ordered Ti₁.₅Hf₁.₅C₂ (space group P3m1, no. 156) | HSE03 | calculated band gap 0.00 eV
C₁₂H₁₂S₄ (space group P2₁/c, no. 14), at a pressure of 4 GPa | DFT-LDA | calculated band gap 0.77 eV
Sr₄N₄ClF (space group C2, no. 5) | HSE06 hybrid DFT | calculated band gap 0.00 eV
MoAu₄ (space group C2/m, no. 12) | WC | calculated band gap 0.00 eV
Eu2MgZnAl6 (space group C222), +1.5% biaxial strain in the (100) plane | r2SCAN meta-GGA | calculated band gap 0.00 eV
Ti₆HfAl (space group P6̄m2, no. 187) | HSE06 hybrid DFT | calculated band gap 0.00 eV
B2 CoSi, NM calculation | DFT (PBEsol) | calculated band gap 0.00 eV
Rb₂ZnHgF₆ (space group Fm3̄m, no. 225) | HSE06 hybrid DFT | calculated band gap 3.71 eV
Sn2Se3 (space group R-3m), on the lattice of Sn2Te3 | HSE06 hybrid DFT | calculated band gap 0.00 eV
Pt₃SSe₅ (space group P31m, no. 157), +1.5% uniaxial deformation along [112̄0], cell otherwise fixed | vdW-DF3-opt1 | calculated band gap 0.00 eV
La₂SnBr₂ (space group R3̄m, no. 166), in the unit cell of La₂SnI₂ | CAM-B3LYP | calculated band gap 3.64 eV
ZrCu2Ga (space group P63/mmc) | DFT-LDA | calculated band gap 0.00 eV
CoCu3 (space group I4/mmm) | HISS | calculated band gap 0.00 eV
AuSnSb (space group F4̄3m, no. 216) | optB88-vdW | calculated band gap 0.00 eV
Mn₅In (space group Cmmm, no. 65), uniaxial strain ∥ [010]: -1% | r2SCAN meta-GGA (remark: doubtful: it relaxed to a cell whose proportions differ from the given one's by over 8%) | calculated band gap 0.00 eV
Cu₂HgGeTe₄ (space group Aem2, no. 39) | DFT-LDA | calculated band gap 0.00 eV
TaCo₂ (space group Fd3̄m, no. 227), biaxially strained by +1.5% in the (001) plane | HSE06 hybrid DFT | calculated band gap 0.00 eV
Mg₂Ti₄CN (space group P3̄m1, no. 164), uniaxial strain ∥ [0001]: -3% | rMS-RPBEl | calculated band gap 0.00 eV
Pt₅AgP (space group P4/mmm, no. 123) | DFT (PBEsol) | calculated band gap 0.00 eV
Al₅P₂AsSb₂ (space group P1, no. 1) | TASK | calculated band gap 1.56 eV
Rh₂CoIn (space group I4/mmm, no. 139) | vdW-DF2 | calculated band gap 0.00 eV
La₄SbP₂Te (space group P2/m, no. 10) | r2SCAN meta-GGA | calculated band gap 0.00 eV
stishovite (SiO2) (space group P42/mnm) | GW (G0W0 from PBEsol) | calculated band gap 8.18 eV [experimental value: optical gap = 8.75 eV (single crystal, 290 K, optical absorption threshold)]
SeTe (space group C2/m, no. 12) | HSE06+D3(BJ) | calculated band gap 0.00 eV [experimental value: Se0.5Te0.5 (alloy, P3121): optical gap = 0.75 eV (approximate, nominal composition, optical absorption)]